Q: What does MS0 give for an Ag2HgGeSe3Te(010) slab (space group Cm) (4.2 Å thin film) (remark: doubtful: it includes the strain energy of another functional's geometry)?
A: The E_surf is 0.28 J/m².

Q: What does DFT-PBEsol give for an ordered In0.5Ga0.5As(11-20) slab (space group R-3m) (5.8 Å thin film)?
A: The work function Φ is 4.34 eV.

Q: What does DFT (r2SCAN) give for ordered MgAs1.75P0.25 (space group P1)?
A: The polycrystalline transverse sound velocity is 2.433 km s⁻¹ and the Debye temperature (elastic) is 272.5 K.

Q: What does DD-RSH-CAM give for substitutional Si on the Ge site in clinopyroxene CaZnGe2O6 (space group C2/c) (1 of 8 replaced)?
A: The theoretical maximum gap around the Fermi energy is 6.613 eV and the theoretical ε(lowest unoccupied) − ε(highest occupied) is 6.613 eV.

Q: What does DFT (r2SCAN) give for the (10-10) surface of Mn2Ge (space group P63/mmc) (14.2 Å film) (remark: doubtful)?
A: The work function Φ is 4.30 eV.

Q: What does vdW-DF-C09 give for Hf2TiSnS4Se4 (space group C2/m)?
A: The N(E) within ~0.4 eV of EF is 0.206 states/eV per atom.

Q: What does LAK give for a RaTe(110) slab (space group Fm-3m) (12.6 Å thin film) (remark: doubtful: it includes the strain energy of another functional's geometry)?
A: The E_surf is 0.55 J/m².

Task: estimate the hybrid DFT (HSE06) result for a neutral Te-on-Pb antisite in dugganite-type Pb3Mn3P2TeO14 (46-atom host supercell) (remark: not the ground state).
Answer: mean outward displacement of first-shell atoms from the defect site -0.048 angstrom and largest displacement of a host atom 1.266 angstrom

Q: What does DFT (r2SCAN) give for a CdIn4As4Se(11-20) slab (space group R3m) (8.6 Å thin film)?
A: The conduction band minimum below the vacuum level is 4.06 eV.

Q: What does PET-MAD-S 1.6 (machine-learned potential) give for substitutional Ga on the Al site (site 3 of 5) in Mo2PtAl9 (space group R3) (1 of 36 replaced)?
A: The substitutional energy is 0.23 eV.

Task: estimate the SG4 result for substitutional Zr on the Ti site in α-TiPd (1 of 16 replaced) (remark: doubtful: it includes the strain energy of another functional's geometry).
Answer: substitutional energy -0.03 eV

Q: What does hybrid DFT (HSE06) give for a neutral Mg vacancy (next to 12 Mg) in Mg14YSn (space group P-6m2) (32-atom cell)?
A: The N(E) within ~0.4 eV of EF is 0.454 states/eV per atom.

Task: estimate the DFT-PBEsol result for IrB (space group P4/nmm).
Answer: volume 10.5 Å3/atom

Task: estimate the hybrid DFT (HSE06) result for a neutral O-site vacancy (site 5 of 5) in V2O5 (space group Cc) (28-atom host supercell) (remark: doubtful).
Answer: theoretical maximum gap around the Fermi energy 1.826 eV
As measured, undoped V2O5 (Pmmn) has an optical gap of 2.31 eV (powder, diffuse reflectance).

Q: What does DFT-PBEsol give for Rb2PdBr3I (space group Amm2)?
A: The theoretical energy gap is 1.05 eV.

Q: What does r²SCAN+rVV10 give for a Hf2PtNiSi2(11-20) slab (space group R3m) (10.4 Å thin film)?
A: The E_surf is 2.55 J/m².

Q: What does SevenNet-0 (machine-learned potential) give for Sr4Ca2SSe3Te2 (space group C2/m)?
A: The formation energy is -1.91 eV atom⁻¹.

Q: What does r²SCAN+D3(BJ)-ATM give for a CaLa2ZrO6(010) slab (space group P21/c) (9.0 Å thin film)?
A: The conduction band minimum below the vacuum level is 1.79 eV.

Q: What does r²SCAN+D4 give for Br substituting for F in a sheet of CuF3 (1 in 24)?
A: The substitutional energy is 1.60 eV.

Task: estimate the hybrid DFT (HSE06) result for a neutral Si-site vacancy (site 3 of 3) in ordered Sn0.5Ge0.25Si0.25 (space group Cm) (24-atom host supercell).
Answer: N(E) within ~0.4 eV of EF 0.149 states/eV per atom

Task: estimate the r²SCAN+rVV10 result for a CrRh3(111) slab (space group Pm-3m) (4.3 Å thin film) (remark: doubtful).
Answer: net spin moment 0.34 μ_B/atom

Q: What does HISS give for a (100) film of Ba2SrS3 (about 11 Å thick ({110} on the underlying cubic axes), with Pb for the outermost Ba)?
A: The theoretical energy gap is 1.81 eV.

Q: What does PBEsol+D3(BJ) give for Mg3Zn2In (space group P4/mmm) (remark: doubtful: it includes the strain energy of another functional's geometry)?
A: The formation energy is -0.08 eV atom⁻¹.

Q: What does MS-PBEl give for a WCr(001) slab (space group P4/nmm) (18.0 Å thin film) (remark: doubtful: it includes the strain energy of another functional's geometry)?
A: The E_surf is 4.06 J/m².